DFT results

With rev-vdW-DF2, we obtain for boron nitride (BN) [P-6m2] a GH of 95.11 GPa, an isotropic Young's modulus in the Voigt–Reuss–Hill (VRH) scheme of 232.1 GPa, a stiffness matrix element C11 of 881.7 GPa, a stiffness matrix element C12 of 199.6 GPa and a stiffness matrix element C13 of -0.44 GPa. Experiment gives BN (cubic, F-43m) a shear modulus of 405 GPa (polycrystal, 298 K). Experiment gives BN (phase not stated) a Young's modulus of 85.5 GPa (ceramic, 298 K, parallel to grain).
With GGA-PBEsol, we obtain for antifluorite rubidium selenide [Fm-3m] a GH of 7.03 GPa, an isotropic Young's modulus in the Voigt–Reuss–Hill (VRH) scheme of 18.32 GPa, a stiffness matrix element C11 of 26.74 GPa, a stiffness matrix element C12 of 9.80 GPa and a stiffness matrix element C44 of 6.21 GPa.
With GGA-PBEsol, we obtain for InLuO3 [R-3c] a GH of 51.89 GPa, an isotropic Young's modulus in the Voigt–Reuss–Hill (VRH) scheme of 138.2 GPa, a stiffness matrix element C11 of 255.8 GPa, a stiffness matrix element C12 of 160.2 GPa and a stiffness matrix element C13 of 86.76 GPa.
Calculations on NbTa [Pm-3m] with MACE-MPA-0 (machine-learned potential) yield a GH of 20.13 GPa, an isotropic Young's modulus in the Voigt–Reuss–Hill (VRH) scheme of 58.16 GPa, a stiffness matrix element C11 of 230.2 GPa, a stiffness matrix element C12 of 145.8 GPa, a stiffness matrix element C44 of 11.64 GPa and a ν (Hill average) of 0.444.
Calculations on AlH3 [R-3c] with PET-OMAD-S (machine-learned potential) yield a GH of 23.29 GPa, an isotropic Young's modulus in the Voigt–Reuss–Hill (VRH) scheme of 56.89 GPa, a stiffness matrix element C11 of 73.05 GPa, a stiffness matrix element C12 of -9.48 GPa, a stiffness matrix element C13 of 29.29 GPa and a stiffness matrix element C33 of 82.92 GPa.
Calculations on rock-salt calcium selenide with GGA-PBEsol yield a GH of 34.85 GPa, an isotropic Young's modulus in the Voigt–Reuss–Hill (VRH) scheme of 85.53 GPa, a stiffness matrix element C11 of 118.8 GPa, a stiffness matrix element C12 of 18.96 GPa, a stiffness matrix element C44 of 27.31 GPa and a ν (Hill average) of 0.227.
Calculations on PbSn2La [P4/mmm] with PET-OMAD-S (machine-learned potential) yield a GH of 15.05 GPa, an isotropic Young's modulus in the Voigt–Reuss–Hill (VRH) scheme of 41.27 GPa, a maximum zone-centre phonon frequency ω_max of the modelled cell of 129.9 cm-1, a LaPb3–LaSn3 mixing energy (Pm-3m endmembers as reference) of 0.666 meV atom⁻¹, a ν (Hill average) of 0.371 and a polycrystalline longitudinal sound velocity of 2.895 km/s.
Calculations on Ni4ZrHfSi4 [Cmmm] with PET-OMAD-S (machine-learned potential) yield a GH of 65.17 GPa, an isotropic Young's modulus in the Voigt–Reuss–Hill (VRH) scheme of 173.5 GPa, a maximum zone-centre phonon frequency ω_max of the modelled cell of 506.5 cm-1, a ZrNi2Si2–HfNi2Si2 mixing energy (I4/mmm endmembers as reference) of -0.163 meV atom⁻¹, a ν (Hill average) of 0.331 and a polycrystalline longitudinal sound velocity of 5.801 km/s.
Calculations on LiPN2 [I-42d] (ε_[100] = +1%, uniaxial) with GGA-PBEsol yield a GH of 98.01 GPa, an isotropic Young's modulus in the Voigt–Reuss–Hill (VRH) scheme of 236.7 GPa, an elastic strain energy of 0.529 meV atom⁻¹, a uniaxial stress (tension positive) of 1.873 GPa and a ν (Hill average) of 0.207.
With GGA-PBEsol, we obtain for Al3PSb2 [P3m1] a GH of 32.08 GPa, an isotropic Young's modulus in the Voigt–Reuss–Hill (VRH) scheme of 81.83 GPa, a stiffness matrix element C11 of 107.4 GPa, a stiffness matrix element C12 of 38.22 GPa and a stiffness matrix element C13 of 33.65 GPa.
Calculations on lithium antimonide (Li3Sb) [Fm-3m] (under an applied pressure of 1.5 GPa) with GGA-PBEsol yield a GH of 31.12 GPa, an isotropic Young's modulus in the Voigt–Reuss–Hill (VRH) scheme of 73.96 GPa, a stiffness matrix element C11 of 56.51 GPa, a stiffness matrix element C12 of 31.09 GPa and a stiffness matrix element C44 of 55.78 GPa.
Calculations on ZrSiO4 [I41/amd] with GGA-PBEsol yield a GH of 101.6 GPa, an isotropic Young's modulus in the Voigt–Reuss–Hill (VRH) scheme of 264.3 GPa, a stiffness matrix element C11 of 406.2 GPa, a stiffness matrix element C12 of 68.09 GPa and a stiffness matrix element C13 of 149.7 GPa. Experiment gives it a shear modulus of 109.3 GPa (single crystal, 295 K, Voigt-Reuss-Hill average of measured adiabatic elastic constants), a Young's modulus of 195 GPa (zircon, 298 K), a C11 of 423 GPa (zircon), a C12 of 69.7 GPa (zircon, single crystal, 298 K, nonmetamict) and a C13 of 149 GPa (zircon).
Calculations on Mo3Ru2Al [P4/mmm] with PET-OMat-S (machine-learned potential) yield a GH of 90.42 GPa, an isotropic Young's modulus in the Voigt–Reuss–Hill (VRH) scheme of 239.5 GPa, a stiffness matrix element C11 of 397.9 GPa, a stiffness matrix element C12 of 97.60 GPa, a stiffness matrix element C13 of 199.3 GPa and a stiffness matrix element C33 of 260.8 GPa.
With GGA-PBEsol, we obtain for LaYO3 [P-6m2] a GH of 37.31 GPa, an isotropic Young's modulus in the Voigt–Reuss–Hill (VRH) scheme of 100.2 GPa, a stiffness matrix element C11 of 137.4 GPa, a stiffness matrix element C12 of 89.84 GPa and a stiffness matrix element C13 of 53.07 GPa.
Calculations on TiNbN2 [R3m] with PET-MAD-S 1.6 (machine-learned potential) yield a GH of 42.19 GPa, an isotropic Young's modulus in the Voigt–Reuss–Hill (VRH) scheme of 118.6 GPa, a stiffness matrix element C11 of 245.9 GPa, a stiffness matrix element C12 of 175.8 GPa, a stiffness matrix element C13 of 186.9 GPa and a stiffness matrix element C33 of 333.1 GPa.
With DFT-LDA, we obtain for β-mercury sulfide [F-43m] a GH of 16.16 GPa, an isotropic Young's modulus in the Voigt–Reuss–Hill (VRH) scheme of 44.87 GPa, a stiffness matrix element C11 of 78.02 GPa, a stiffness matrix element C12 of 61.28 GPa, a stiffness matrix element C44 of 25.06 GPa and a ν (Hill average) of 0.388. In experiments on HgS (F-43m), the C11 is 81.3 GPa (cubic), the C12 is 62.2 GPa (cubic) and the C44 is 26.4 GPa (cubic).
With PET-OMAD-S (machine-learned potential), we obtain for TiZr3N4 [Pm-3m] a GH of 135.4 GPa, an isotropic Young's modulus in the Voigt–Reuss–Hill (VRH) scheme of 342.0 GPa, a maximum zone-centre phonon frequency ω_max of the modelled cell of 528.3 cm-1, a TiN–ZrN mixing energy (Fm-3m endmembers as reference) of 51.50 meV atom⁻¹, a ν (Hill average) of 0.263 and a polycrystalline longitudinal sound velocity of 7.774 km/s.
Calculations on antifluorite rubidium telluride [Fm-3m] with GGA-PBEsol yield a GH of 5.68 GPa, an isotropic Young's modulus in the Voigt–Reuss–Hill (VRH) scheme of 14.85 GPa, a stiffness matrix element C11 of 21.09 GPa, a stiffness matrix element C12 of 8.62 GPa, a stiffness matrix element C44 of 5.34 GPa and a maximum zone-centre phonon frequency ω_max of the modelled cell of 88.18 cm-1.
Calculations on AlBNSb [R3m] with PET-OMAD-S (machine-learned potential) yield a GH of 68.08 GPa, an isotropic Young's modulus in the Voigt–Reuss–Hill (VRH) scheme of 172.4 GPa, a stiffness matrix element C11 of 250.2 GPa, a stiffness matrix element C12 of 76.94 GPa, a stiffness matrix element C13 of 46.55 GPa and a stiffness matrix element C33 of 264.3 GPa.
With PET-OMAD-S (machine-learned potential), we obtain for dihafnium silicide (Hf2Si) [I4/mcm] a GH of 77.38 GPa, an isotropic Young's modulus in the Voigt–Reuss–Hill (VRH) scheme of 192.5 GPa, a stiffness matrix element C11 of 218.4 GPa, a stiffness matrix element C12 of 82.21 GPa, a stiffness matrix element C13 of 80.74 GPa and a stiffness matrix element C33 of 203.2 GPa.
Calculations on BiY2As [P4/mmm] with PET-OMAD-S (machine-learned potential) yield a GH of 39.14 GPa, an isotropic Young's modulus in the Voigt–Reuss–Hill (VRH) scheme of 97.58 GPa, a maximum zone-centre phonon frequency ω_max of the modelled cell of 190.0 cm-1, an YAs–YBi mixing energy (Fm-3m endmembers as reference) of 89.75 meV atom⁻¹, a ν (Hill average) of 0.246 and a polycrystalline longitudinal sound velocity of 4.058 km/s.
With PET-OMAD-S (machine-learned potential), we obtain for TiSiRu2 [P4/mmm] a GH of 136.8 GPa, an isotropic Young's modulus in the Voigt–Reuss–Hill (VRH) scheme of 345.5 GPa, a maximum zone-centre phonon frequency ω_max of the modelled cell of 323.7 cm-1, a TiRu–SiRu mixing energy (Pm-3m endmembers as reference) of -132.1 meV atom⁻¹, a ν (Hill average) of 0.263 and a polycrystalline longitudinal sound velocity of 6.937 km/s.
With PET-OMAD-S (machine-learned potential), we obtain for BiPdMg [F-43m] a GH of 24.53 GPa, an isotropic Young's modulus in the Voigt–Reuss–Hill (VRH) scheme of 66.37 GPa, a stiffness matrix element C11 of 105.5 GPa, a stiffness matrix element C12 of 59.96 GPa, a stiffness matrix element C44 of 25.79 GPa and a ν (Hill average) of 0.353.
Calculations on wurtzite gallium nitride with GGA-PBEsol yield a GH of 106.9 GPa, an isotropic Young's modulus in the Voigt–Reuss–Hill (VRH) scheme of 270.1 GPa, a stiffness matrix element C11 of 345.1 GPa, a stiffness matrix element C12 of 129.7 GPa and a stiffness matrix element C13 of 94.08 GPa. Experimentally, GaN (P63mc) has a shear modulus of 118 GPa, a Young's modulus of 323 GPa (single crystal, 298 K), a C11 of 390 GPa (single crystal, 300 K), a C12 of 145 GPa (wurtzite) and a C13 of 106 GPa (single crystal, 300 K).
Calculations on B2 nickel monoaluminide [Pm-3m] (under an applied pressure of 5 GPa) with PET-OMAD-S (machine-learned potential) yield a GH of 69.00 GPa, an isotropic Young's modulus in the Voigt–Reuss–Hill (VRH) scheme of 183.4 GPa, a stiffness matrix element C11 of 214.8 GPa, a stiffness matrix element C12 of 160.3 GPa, a stiffness matrix element C44 of 126.1 GPa and a ν (Hill average) of 0.329. Measurements on NiAl (Pm-3m) at ambient pressure find a shear modulus of 71.5 GPa (polycrystal, 295 K) and a Poisson's ratio of 0.313 (polycrystal, 295 K). Measurements on NiAl (B2, Pm-3m) at ambient pressure find a Young's modulus of 206 GPa, a C11 of 212 GPa (single crystal, 298 K) and a C12 of 143.2 GPa. Measurements on NiAl (Pm-3m) at ambient pressure find a C44 of 116.8 GPa (single crystal).
With GGA-PBEsol, we obtain for ZnKSb [P6_3/mmc] a GH of 19.68 GPa, an isotropic Young's modulus in the Voigt–Reuss–Hill (VRH) scheme of 47.85 GPa, a stiffness matrix element C11 of 89.43 GPa, a stiffness matrix element C12 of 27.64 GPa and a stiffness matrix element C13 of 7.90 GPa.
Calculations on rutile GeO2 [P42/mnm] with GGA-PBEsol yield a GH of 131.1 GPa, an isotropic Young's modulus in the Voigt–Reuss–Hill (VRH) scheme of 330.2 GPa, a stiffness matrix element C11 of 289.4 GPa, a stiffness matrix element C12 of 172.1 GPa and a stiffness matrix element C13 of 167.5 GPa. As measured, GeO2 (P42/mnm) has a shear modulus of 150.8 GPa (rutile structure, 298 K, isotropic average), a Young's modulus of 378 GPa (tetragonal), a C11 of 337.2 GPa (rutile structure, 298 K), a C12 of 188.2 GPa (rutile structure, 298 K) and a C13 of 187.4 GPa (rutile structure, 298 K).
With MACE-MPA-0 (machine-learned potential), we obtain for NaNGeO [R3m] (remark: doubtful: the cell is unstable against strain in DFT) a GH of 8.14 GPa, an isotropic Young's modulus in the Voigt–Reuss–Hill (VRH) scheme of 21.56 GPa, a stiffness matrix element C11 of 41.24 GPa, a stiffness matrix element C12 of 16.99 GPa, a stiffness matrix element C13 of 4.73 GPa and a stiffness matrix element C33 of 48.70 GPa.
Calculations on HgAl2S4 [I-4] with PET-OMAD-S (machine-learned potential) yield a GH of 22.59 GPa, an isotropic Young's modulus in the Voigt–Reuss–Hill (VRH) scheme of 57.01 GPa, a stiffness matrix element C11 of 59.17 GPa, a stiffness matrix element C12 of 27.83 GPa, a stiffness matrix element C13 of 31.98 GPa and a stiffness matrix element C33 of 57.53 GPa.
With PBE+D3(BJ), we obtain for brucite MgH2O2 (under an applied pressure of 3 GPa) a GH of 51.04 GPa, an isotropic Young's modulus in the Voigt–Reuss–Hill (VRH) scheme of 124.7 GPa, a stiffness matrix element C11 of 183.8 GPa, a stiffness matrix element C12 of 55.52 GPa and a stiffness matrix element C13 of 26.78 GPa. Experimentally, MgH2O2 (P-3m1) at ambient pressure has a shear modulus of 33.4 GPa (Brillouin elastic constants). Experimentally, MgH2O2 (brucite (CdI2-type, trigonal), P-3m1) at ambient pressure has a C12 of 44.4 GPa (single crystal, 300 K, Brillouin spectroscopy). Experimentally, MgH2O2 (brucite, trigonal, P-3m1) at ambient pressure has a C11 of 156.7 GPa (single crystal, 300 K, Brillouin scattering) and a C13 of 12 GPa (single crystal, 300 K, Brillouin scattering).
With EAM (force field), we obtain for Mo2TiTa [Fm-3m] a GH of 86.33 GPa, an isotropic Young's modulus in the Voigt–Reuss–Hill (VRH) scheme of 227.0 GPa, a stiffness matrix element C11 of 295.9 GPa, a stiffness matrix element C12 of 158.6 GPa, a stiffness matrix element C44 of 100.6 GPa and a ν (Hill average) of 0.315.
With PET-MAD-S 1.6 (machine-learned potential), we obtain for Nb2TaCN2 [P3m1] a GH of 185.0 GPa, an isotropic Young's modulus in the Voigt–Reuss–Hill (VRH) scheme of 449.4 GPa, a stiffness matrix element C11 of 504.5 GPa, a stiffness matrix element C12 of 133.5 GPa, a stiffness matrix element C13 of 110.1 GPa and a stiffness matrix element C33 of 659.1 GPa.